| Formula | Symmetry | Case | Method | Remark | Result | experiment |
|---|---|---|---|---|---|---|
| Ta3Rh | Pm-3n, #223 | - | r²SCAN | - | density 15.81 g/cm³; mean distance to the nearest neighbour 2.645 Å; lattice constant a 5.138 Å; mean distance from the Rh site to its 12 nearest neighbours 2.872 Å | - |
| Cs2RbKF4 | P2/m, #10 | - | GGA-PBEsol | - | static permittivity 8.8 | - |
| NaAg2InCl6 | R3, #146 | - | HSE | - | calculated smallest direct gap 3.509 eV | - |
| NaLa2TaS2O4 | P1 | - | GGA-PBEsol | doubtful: the cell and its end members may not have kept one structure | energy of mixing from NaLa2TaO6 and NaLa2TaS6 in the R3 structure -37.20 meV/atom | - |
| WGaS4 | C2/m | - | HSE | - | hole mass (harmonic mean over directions) 0.345 m_e | - |
| cubic InP | F-43m, #216 | -1.5% biaxial strain in the (110) plane | Vashishta (force field) | - | energy relative to the unstrained cell 4.383 meV/atom; mean in-plane stress, positive in tension -1.852 GPa | - |
| TiNi2Cu | I-4m2, #119 | - | GGA-PBEsol | - | elastic constant C13 144.1 GPa; elastic constant C33 295.4 GPa; elastic constant C44 113.8 GPa; Drude plasma energy (mean over directions) 4.107 eV; Drude plasma energy (in the basal plane) 4.420 eV; resistivity times mean free path, ρλ (mean over directions) 13.65 10⁻¹⁶ Ω m² | - |
| Nb4N4S3O | P1, #1 | - | MACE-MPA-0 (machine-learned potential) | - | volume 14.3 Å³ per atom | - |
| CsYHgSe3 | Cmcm, #63 | - | HSE | - | volume 32.2 Å³ per atom | volume 30.65 Å³/atom (153 K, diffraction) |
| BeZn3Se4 | Pm | +2.4% biaxial strain in the (010) plane | r²SCAN | - | volume 22.0 Å³ per atom | - |
| In3Al2PSb4 | R3m, #160 | +2% biaxial strain in the (0001) plane | r²SCAN | - | energy relative to the unstrained cell 8.153 meV/atom; mean in-plane stress, positive in tension 2.051 GPa | - |
| Lu3FeSb | Pm-3m, #221 | - | OFR2 | - | volume 23.9 Å³ per atom | - |
| GaSiSb | P-3m1, #164 | - | GGA-PBEsol | without LO-TO splitting | top optical phonon 403 cm⁻¹ | - |
| OsGa | Pm-3m | - | HSE | - | density of states within about 0.2 eV of the Fermi level 0.618 states/eV per atom; mean Fermi velocity 7.216 10⁵ m/s | - |
| Sr2PdH4 | I4/mmm, #139 | - | LDA | doubtful: it includes the strain energy of another functional's geometry | energy of formation -0.65 eV per atom | - |
| PbSi3CGe3 | Amm2, #38 | +0.75% biaxial strain in the (010) plane | GGA-PBEsol | - | lowest optical phonon at the zone centre (negative if imaginary) 39.22 cm⁻¹ | - |
| Cs4AuCuAs2 | C2/m, #12 | - | DD-r2SCANH | - | calculated band gap 1.92 eV | - |
| half-Heusler HfIrSb | F-43m | - | r²SCAN | - | mean electron mass 0.22 electron masses | - |
| ordered CdSe0.5Te0.5 | P-4m2, #115 | -2.25% uniaxial strain along [001] | PBE0 | - | calculated smallest direct gap 1.763 eV | - |
| HfZr5Rh4Cu2 | I4mm | +4.5% biaxial strain in the (110) plane | r²SCAN | - | strain normal to the (110) plane -6.577 % | - |
| KRhSe2 | R-3m, #166 | - | PET-OMat-S (machine-learned potential) | - | shear modulus (Hill average) 28.19 GPa; Young's modulus (Hill average) 71.27 GPa; elastic constant C11 113.0 GPa; elastic constant C12 30.84 GPa; elastic constant C13 30.25 GPa; elastic constant C33 62.39 GPa | - |
| ScGa2N3 | Immm, #71 | on the lattice of ScIn2N3 | LAK | - | calculated smallest direct gap 0.813 eV | - |
| MgAs2O6 | C2/m | on the lattice of MgV2O6 | HSE | - | calculated smallest direct gap 4.032 eV | - |
| AgCu5 | P4/mmm | -0.75% uniaxial strain along [110] | GGA-PBEsol | doubtful: the k-mesh, or the interpolation on it, may be too coarse | energy relative to the unstrained cell 0.160 meV/atom; uniaxial stress, positive in tension -0.166 GPa | - |